DFT results

formula; symmetry; system; method; volume [Å³/atom]; observed
BiKO2; R-3m; at 7.5 GPa; BLYP; 17.0; BiKO2 (C2/c) at ambient pressure: volume = 18.92 Å³/atom (diffraction)
VTa3O10; Pm; at 8 GPa; PBEsol; 11.2; -
AlGaO3; R-3; at 12 GPa; PBE; 9.0; -
Hg2AsF; R3m; at 2 GPa; PBE; 24.6; -
Ga2AuCuSe4; I-4; -; SevenNet-l3i5 (machine-learned potential); 24.1; -
α-lithium aluminum oxide; -; +0.8% uniaxial strain along [1-100]; CHGNet 0.3.0+D3(BJ) (machine-learned potential); 8.1; unstrained LiAlO2 (P41212): volume = 10.43 Å³/atom (345 K, diffraction)
beta-Ge3N4; P63/m; -1.2% biaxial strain in the (0001) plane; PET-OMat-S (machine-learned potential); 12.5; -
cubic Laves phase Ir2Sr; -; -1.2% uniaxial strain along [111]; PET-OMat-S (machine-learned potential); 19.3; -
CdTi2; I4/mmm; -; rVV10; 18.5; volume = 18.36 Å³/atom (diffraction)
D022 TaAl3; I4/mmm; -; r²SCAN+rVV10; 15.6; volume = 15.75 Å³/atom (293 K, diffraction)
Pb2NaRbCl6; P4/mmm; at 3 GPa; MACE-MPA-0 (machine-learned potential); 32.7; -
Al7Cu3Ir2Ru2; P4mm; -; PET-OMAD-S (machine-learned potential); 13.1; -
stannite CZTSe; -; -2% uniaxial strain along [001]; PBEsol; 22.6; unstrained Cu2ZnSnSe4 (I-42m): volume = 22.93 Å³/atom (diffraction)
B2 CoAl; Pm-3m; -; CHGNet 0.3.0 (machine-learned potential); 11.6; -
InGa4Al3Sb8; R3m; at 4 GPa; PBEsol; 27.7; -
ZnCdMg2O4; P4mm; -; RPBE+D3+U; 11.1; -
Zn2Mg2S3Se; P3m1; -; PBEsol; 21.7; -
rock-salt barium selenide; -; +0.75% biaxial strain in the (001) plane; PBE+D3(BJ); 36.3; unstrained BaSe (Fm-3m): volume = 35.94 Å³/atom (diffraction)
VO2; Imma; spins alternating (010) planes; PBEsol; 15.5; VO2 (P21/c): volume = 9.79 Å³/atom (diffraction)
Mg2Pb; Fm-3m; -1.5% biaxial strain in the (001) plane; PET-OMat-S (machine-learned potential); 26.9; unstrained Mg2Pb (Fm-3m): volume = 26.62 Å³/atom (diffraction)
ZrHf3Se8; C2/m; -; vdW-DF-cx; 24.6; -
ZnMgO2; C2/m; -; rigid-ion Morse (force field); 9.3; -
CsNSe; Amm2; -; r2SCAN; 28.3; -
GaIn3NAs3; Pmm2; -; PBEsol; 23.1; -
RhAl; C2/m; -; MACE-MPA-0 (machine-learned potential); 13.9; -
Cu2AgCo5; Pm; +1.6% biaxial strain in the (100) plane; PBE; 12.3; -
Cd4PbS5; C2/m; -; SevenNet-l3i5 (machine-learned potential); 22.0; -
ScY3O6; P3m1; -; PBEsol; 12.7; -
Sb3B5N8; P3m1; -; PBE+D3(BJ); 11.8; -
CdZn3O4; R3m; +1.5% biaxial strain in the (0001) plane; PBEsol; 13.0; -
LaB6; Pm-3m; -1.5% biaxial strain in the (001) plane; PBEsol; 9.8; unstrained LaB6 (Pm-3m): volume = 10.26 Å³/atom (diffraction)
Au2PbP2; Cmcm; -1.5% biaxial strain in the (001) plane; PBEsol; 20.2; unstrained Au2PbP2 (Cmcm): volume = 20.64 Å³/atom (diffraction)